{"formula": "CdSiP2", "sg": "Pca2_1, #29", "xc": "HSE06", "calculated direct gap E_g^dir [eV]": 2.22, "calculated fundamental gap including spin–orbit effects [eV]": 2.22, "experimental value": "CdSiP2 (I-42d): smallest direct gap 2.65 eV (298 K); CdSiP2 (chalcopyrite, I-42d): band gap 2.2 eV (298 K)"}
{"formula": "NaBeP", "sg": "P63/mmc", "xc": "HSE06", "calculated direct gap E_g^dir [eV]": 2.62}
{"formula": "Ba5O(PO4)3", "sg": "P6_3/m, #176", "xc": "HSE06", "calculated direct gap E_g^dir [eV]": 3.17}
{"formula": "ζ-V2O5", "sg": "C2/m, #12", "xc": "r2SCANh", "calculated direct gap E_g^dir [eV]": 2.99, "density ρ [g/cm3]": 3.49, "experimental value": "V2O5 (Pmmn): smallest direct gap 2.3 eV (powder, diffuse reflectance); V2O5 (rhombic, Pmmn): density 3.357 g/cm³ (291 K)"}
{"formula": "CsGaSe2-mC64", "xc": "HSE06", "calculated direct gap E_g^dir [eV]": 2.98}
{"formula": "Ca20Si8O33(CO3)3", "sg": "P1, #1", "xc": "HSE06", "calculated direct gap E_g^dir [eV]": 4.92}
{"formula": "GdH9C6O9", "sg": "P2_1, #4", "xc": "HSE06", "calculated direct gap E_g^dir [eV]": 6.41}
{"formula": "Y3AgF10", "sg": "Fm-3m, #225", "xc": "HSE06", "calculated direct gap E_g^dir [eV]": 6.09}
{"formula": "B6P", "sg": "R-3m, #166", "xc": "HSE06+D3", "calculated direct gap E_g^dir [eV]": 3.49, "density ρ [g/cm3]": 2.68, "experimental value": "density 2.599 g/cm³ (boron carbide type, 300 K, pycnometric)"}
{"formula": "AgBi5Ta4O18", "sg": "Pmc2_1, #26", "xc": "HSE06", "calculated direct gap E_g^dir [eV]": 2.90, "calculated fundamental gap including spin–orbit effects [eV]": 2.81, "density ρ [g/cm3]": 9.20, "energy relative to competing phases [meV atom⁻¹]": 34}
{"formula": "YFeO3", "sg": "P63cm", "xc": "r2SCAN+U", "calculated direct gap E_g^dir [eV]": 2.01, "experimental value": "YFeO3 (Pnma): band gap 2.58 eV"}
{"formula": "Li2MgO2", "sg": "P-3m1, #164", "xc": "HSE06", "calculated direct gap E_g^dir [eV]": 6.88}
{"formula": "SrSnTe2", "sg": "P-3m1, #164", "xc": "r2SCANh", "calculated direct gap E_g^dir [eV]": 1.10, "calculated fundamental gap including spin–orbit effects [eV]": 0.90, "density ρ [g/cm3]": 5.47, "energy relative to competing phases [meV atom⁻¹]": 31}
{"formula": "Rb2HgH4", "sg": "Cmcm, #63", "xc": "r2SCANh", "calculated direct gap E_g^dir [eV]": 4.17, "calculated fundamental gap including spin–orbit effects [eV]": 4.13, "density ρ [g/cm3]": 4.13}
{"formula": "TlGd4Al3Ta2O16", "sg": "Pc, #7", "xc": "HSE06", "calculated direct gap E_g^dir [eV]": 4.61}
{"formula": "SrZn2N2", "sg": "P-3m1", "xc": "HSE06", "calculated direct gap E_g^dir [eV]": 1.65, "calculated fundamental gap including spin–orbit effects [eV]": 1.65, "density ρ [g/cm3]": 6.09, "energy relative to competing phases [meV atom⁻¹]": 14, "experimental value": "band gap 1.6 eV (powder)"}
{"formula": "Ni2V2O7", "sg": "P-3, #147", "xc": "HSE06", "calculated direct gap E_g^dir [eV]": 2.49}
{"formula": "AgNbO3", "sg": "C2/m, #12", "xc": "r2SCAN", "calculated direct gap E_g^dir [eV]": 2.10, "experimental value": "AgNbO3 (Pbcm): band gap 2.8 eV (polycrystal, UV-vis absorption)"}
{"formula": "SrPd3O4", "sg": "Pm-3n, #223", "xc": "HSE06", "calculated direct gap E_g^dir [eV]": 0.31, "experimental value": "band gap 0.22 eV (cubic NaPt3O4-type, ceramic, transport measurements)"}
{"formula": "Cs2LiGe3As", "sg": "R3m, #160", "xc": "HSE06", "calculated direct gap E_g^dir [eV]": 2.24, "calculated fundamental gap including spin–orbit effects [eV]": 1.78, "density ρ [g/cm3]": 4.23, "energy relative to competing phases [meV atom⁻¹]": 39}
{"formula": "ZrSnO3", "sg": "P2_1/c, #14", "xc": "HSE06", "calculated direct gap E_g^dir [eV]": 3.05, "density ρ [g/cm3]": 5.37}
{"formula": "Sr2CaF6", "sg": "P-3m1, #164", "xc": "HSE06", "calculated direct gap E_g^dir [eV]": 9.13}
{"formula": "BaCN2", "sg": "R-3m, #166", "xc": "HSE06", "calculated direct gap E_g^dir [eV]": 5.08}
{"formula": "zircon-type ScPO4", "sg": "I4_1/amd, #141", "xc": "HSE06", "calculated direct gap E_g^dir [eV]": 6.99}